First-principles data

FeSbS4 (P-6m2, no. 187)
functional: PBE+D3(BJ)
formation energy: -0.12 eV/atom

BiVO4 (bismuth vanadium tetraoxide) (P-4m2, no. 115)
functional: DFT-PBE
formation energy: -1.39 eV/atom

Al2PCl (P-6m2)
functional: rev-vdW-DF2
formation energy: -0.38 eV/atom

Fe2PtPd (P4/mmm, no. 123)
functional: SCAN
remark: doubtful: it includes the strain energy of another functional's geometry
formation energy: -0.33 eV/atom

MgS3 (Pmm2)
functional: PET-OMat-S (machine-learned potential)
formation energy: -0.40 eV/atom

HgAuAlO4 (R3m, no. 160)
functional: DFT-PBEsol
formation energy: -1.02 eV/atom

Sr2TiHfO6 (Fm-3m)
functional: DFT-PBEsol
formation energy: -3.38 eV/atom

HfSiC2 (Pmm2, no. 25)
functional: PET-OMAD-S (machine-learned potential)
remark: doubtful: it includes the strain energy of another functional's geometry
formation energy: 0.42 eV/atom

GeBiSbSe4 (I-4m2)
functional: SevenNet-0 (machine-learned potential)
formation energy: -0.22 eV/atom

Ni2HgSn (P6mm, no. 183)
functional: DFT-PBEsol
formation energy: -0.13 eV/atom

PbZn5SeTe5 (P3m1, no. 156)
functional: DFT-PBE
formation energy: -0.42 eV/atom

Cd5Hg3Te8 (Cm, no. 8)
functional: DFT-PBE
formation energy: -0.34 eV/atom

Sr4MoCr3O12 (P4/mmm)
functional: PBE+U
formation energy: -2.71 eV/atom

Ba2YBiO6 (P4/mmm, no. 123)
functional: DFT-PBE
remark: doubtful: it includes the strain energy of another functional's geometry
formation energy: -2.36 eV/atom

CdVO3 (Cmcm, no. 63)
functional: DFT-PBEsol
formation energy: -1.89 eV/atom

MnAs (Pnma)
functional: optB88-vdW
formation energy: -0.24 eV/atom
expt.: MnAs (P63/mmc): formation enthalpy = -59.9 kJ/mol (powder)